Simulation summary

1. arsenopyrite-type RuSbS(001) slab, 11.5 Å thick film: PBEsol avg. NN distance r$_{NN}$ 2.369 Å, film thickness t from the outermost nuclear positions 9.733 Å, shortest interatomic distance 2.239 Å
2. ordered InSb$_{0.75}$As$_{0.25}$ [No. 215], As$_\text{In}^{0}$, pure-element reservoirs, 32-atom supercell: SevenNet-0 (machine-learned potential) defect formation energy 0.71 eV
3. CdSnMoO$_{6}$ [No. 149], Vac$_\text{O}^{0}$, pure-element reservoirs, 27-atom supercell: PW91 (remark: doubtful: it includes the strain energy of another functional's geometry) defect formation energy 3.42 eV
4. TiWAl4 [Amm2], (010) surface, 3.8 Å film: PBEsol DOS near E$_{F}$ (about ±0.2 eV) 0.853 states/eV per atom
5. BiSbTe$_{3}$ [No. 10], atomically thin sheet, 2 monolayers: HSE06@PBE calculated E$_{g}$^dir 0.732 eV
6. WMoC [No. 156]: PET-OMAD-S (machine-learned potential) V/N 12.3 Å^3/atom
7. MoW$_{2}$S$_{3}$Te$_{3}$, atomically thin sheet: PBE enthalpy of formation -0.42 eV atom⁻¹
8. Ta$_{2}$NbVSe$_{16}$ [No. 97]: AM05 (remark: doubtful: it includes the strain energy of another functional's geometry) mixing energy relative to TaNbSe$_{8}$ and TaVSe$_{8}$ in the P422 structure 0.171 meV/atom
9. Mg2Zn4Se3Te3 [P3m1]: HSE06@PBE calculated width of the largest electronic gap close to E$_{F}$ 1.527 eV, calculated highest occupied to lowest unoccupied eigenvalue gap 1.527 eV
10. 4H-SiC(10$\bar{1}$0) slab [No. 186], H-passivated thin film, t = 8.0 Å: PBEsol CBM depth below vacuum 2.38 eV
11. Y$_{3}$Sc$_{2}$InN$_{6}$ [No. 10], Vac$_\text{Y}^{0}$ (site 1 of 2), 24-atom host supercell: PBE (remark: doubtful) net spin magnetisation per cell 0.449 μB, maximum atom-resolved spin moment 0.263 μB
12. CoAl$_{5}$ [No. 10], Al$_\text{Co}^{0}$, +2% equibiaxial strain in (001) ∥ cubic {111}, supercell size: 24 atoms: PBE mean outward displacement of first-shell atoms from the defect site 0.096 Å, maximum host-atom displacement Δr$_{max}$ 0.169 Å
13. TiTaC, (11$\bar{2}$0) slab, ~9 Å thick, outermost Ta replaced by Nb: PBE workfunction 3.29 eV
14. NbO [Pm-3m], (110) surface, 4.0 Å film: LDA DOS near E$_{F}$ (about ±0.2 eV) 0.804 states/eV per atom
15. HfZrNi$_{2}$Sn$_{2}$ [No. 160]: PBE harmonic mean of the directional hole effective masses 0.586 m0, G$_{H}$ 75.00 GPa, Young's modulus (Voigt–Reuss–Hill average) 187.3 GPa, elastic stiffness c11 222.2 GPa, elastic stiffness c12 73.22 GPa
16. Cs$_{4}$Tl$_{3}$InI$_{8}$ [No. 164]: PBE elastic Debye temperature θ$_{D}$ 87.70 K
17. PbSeO$_{3}$ [No. 11], atomically thin sheet, thickness 1 layer: r2SCAN+rVV10 (remark: doubtful) average electron effective mass 1.32 m0
18. ordered Ga$_{0.5}$Al$_{0.5}$N(11$\bar{2}$0) slab [No. 156], 6.3 Å thick film: PBE+D3 ionization energy 5.83 eV
19. Ag$_{3}$Sb(100) slab [No. 59], 12.0 Å thick film: PBE+D3(BJ) DOS near E$_{F}$ (about ±0.2 eV) 0.272 states/eV per atom
20. MgGeO$_{3}$ [No. 12]: rigid-ion Morse (force field) V/N 11.1 Å^3/atom; vs experiment: MgGeO3 (C2/c): volume = 10.88 Å³/atom (293 K, diffraction)
21. ordered SnSe$_{0.5}$Te$_{0.5}$ [No. 166], Se$_\text{i}^{0}$, pure-element reservoirs, 28-atom supercell: PBE (remark: doubtful: it includes the strain energy of another functional's geometry) defect formation energy 2.06 eV
22. In$_{6}$NP$_{2}$As$_{3}$ [No. 156], Ge$_\text{As}$ (site 3 of 3), doped with 16.7% germanium: r2SCAN unit cell dimension a 4.127 Å, cell length c 20.57 Å, ⟨d⟩ from the doped site to its 4 NNs 2.662 Å, ΔV$_{atom}$/V$_{atom}$ -0.007 %
23. W2S3Se [Cm], sheet, 2 layers: rev-vdW-DF2 avg. NN distance r$_{NN}$ 2.435 Å, geometric thickness (center to center of the outermost atoms) 9.621 Å, mean interlayer spacing ⟨d⟩ 6.311 Å
24. YNbPd [No. 107]: PBEsol B$_{0}$ 90 GPa